compound & space group & method & remark & result & observed \\
\hline
HoNiSb & F$\bar{4}$3m, #216 & rev-vdW-DF2 & 4f levels left out & computed min. direct gap 1.19 eV & - \\
PbO (lead(II) oxide) & P4/nmm, #129 & PBEsol & - & cell volume per atom 20.2 A^3/atom & volume 19.83 Å³/atom (295 K, diffraction) \\
Nb$_{5}$Ge$_{3}$ & I4/mcm, #140 & r2SCAN & - & cohesive energy E$_{coh}$ 6.02 eV/atom & - \\
portlandite calcium hydroxide & - & B3LYP & - & G (polycrystalline average) 16.7 GPa; isotropic Young's modulus 40.9 GPa; aggregate Poisson's ratio 0.223; elastic stiffness coefficient c$_{11}$ 99.2 GPa; elastic stiffness coefficient c$_{12}$ 29.4 GPa; elastic stiffness coefficient c$_{13}$ 3.5 GPa & shear modulus 21.2 GPa (single crystal, Brillouin scattering), Young's modulus 52.2 GPa (single crystal, Brillouin scattering), Poisson's ratio 0.23 (single crystal, Brillouin scattering), C11 102.8 GPa (single crystal, Brillouin scattering), C12 36.18 GPa (portlandite), C13 8.4 GPa (single crystal, Brillouin scattering) \\
Tl$_{3}$AsSe$_{3}$ (thallium arsenic selenide) & R3m, #160 & AM05 & from a calculation that gave no moduli & elastic stiffness coefficient c$_{11}$ 17.7 GPa; elastic stiffness coefficient c$_{12}$ 16.5 GPa; elastic stiffness coefficient c$_{13}$ 13.8 GPa; elastic stiffness coefficient c$_{33}$ 19.8 GPa; elastic stiffness coefficient c$_{44}$ 4.0 GPa; elastic stiffness coefficient c$_{66}$ 0.6 GPa & C11 33.9 GPa (acoustic velocity), C33 37.2 GPa (acoustic velocity), C44 8.15 GPa (acoustic velocity) \\
Ba$_{2}$BiFeS$_{5}$ & Pnma, #62 & r2SCAN+D3 & in its own antiferromagnetic order & magnetic moment 0.00 μB/atom & - \\
β-manganese sulfide & F$\bar{4}$3m, #216 & revPBE & - & top Γ-point phonon frequency ν$_{max}$ with the long-range dipole-dipole (LO-TO) correction 313 cm^-1; ω$_{LO}$(Γ) 313 cm^-1 & - \\
zinc-blende ZnS & F$\bar{4}$3m, #216 & r2SCAN+rVV10 & - & zone-center TO phonon frequency 279 cm^-1 & zone-centre TO phonon 276 cm⁻¹ (zincblende, 298 K, Raman scattering) \\
Pt2Al3 & P-3m1 & r2SCAN+D3 & - & cell volume per atom 15.7 A^3/atom & - \\
siderite (FeCO3) & R-3c & rVV10 & - & computed band gap 0.40 eV & - \\
LiCrGe$_{2}$O$_{6}$ & P2$_{1}$/c, #14 & optB88-vdW & - & cell volume per atom 11.0 A^3/atom & volume 10.79 Å³/atom (295 K, diffraction) \\
alpha-cobalt(II) iodide & - & BEEF-vdW & - & Co spin magnetic moment m$_{s}$ 2.38 μ_B & - \\